Simulation summary

Lu7CsS11 in Cmce, no. 64, structure from r2SCAN with the rVV10 vdW correction; r²SCAN0; calculated E_g (direct): 3.81 eV
spinel ZnGa2O4 in Fd-3m; PBE+D3; static dielectric constant κ: 11.4 [expt.: static permittivity = 9.8 (spinel, ceramic)]
zinc blende cadmium selenide; revTPSS; average volume per atom: 29.0 Å3/atom [expt.: CdSe (P63mc): volume = 28.05 Å³/atom (diffraction)]
half-Heusler NiHoSb; PBE+D3; average volume per atom: 20.4 Å3/atom [expt.: volume = 20.74 Å³/atom (diffraction)]
GaZr2 in I4/mcm, no. 140; revPBE+D3; formation energy: -0.52 eV per atom [expt.: formation enthalpy = -160.2 kJ/mol (powder, high-temperature direct synthesis calorimetry)]
BiCsGeS4 in P21/c, no. 14; BLYP; formation energy: -0.67 eV per atom
strontium azide in Fddd, no. 70; revPBE; clamped-ion dielectric permittivity ε(∞): 2.76
spinel cadmium chromium selenide; DFT-r2SCAN; c33: 97.4 GPa; c44: 37.5 GPa; c66: 37.5 GPa
alpha′-gallium(III) sulfide in Cc, no. 9; RPBE; formation energy: -0.63 eV per atom [expt.: formation enthalpy = -516 kJ/mol (298 K, thermochemical tables)]
Ca(OH)2 in P-3m1; DFT-r2SCAN (remark: without LO-TO splitting); highest phonon wavenumber at q = 0 (without LO–TO splitting): 3804 cm⁻¹ [expt.: highest zone-centre phonon = 3640 cm⁻¹ (portlandite, powder, FTIR transmittance in KBr pellet)]
chalcostibite copper antimony disulfide; vdW-DF3-opt2; calculated E_g (direct): 0.89 eV [expt.: smallest direct gap = 1.45 eV (powder, diffuse reflectance)]
Mn2BaP2 in I4/mmm, no. 139; r²SCAN+D4; c33: 92.8 GPa; c44: 30.6 GPa; c66: 42.9 GPa
rock-salt EuSe in Fm-3m; vdW-DF2; a: 6.293 Å [expt.: a = 6.191 Å]
cubic strontium fluoride; PBE0; a: 5.807 Å [expt.: a = 5.8 Å (300 K)]
cobalt niobate in Pbcn, no. 60; PBE+U; formation energy: -2.66 eV per atom
Magnéli phase V5O9 in P-1, no. 2; RPBE; V spin moment: 1.30 Bohr magnetons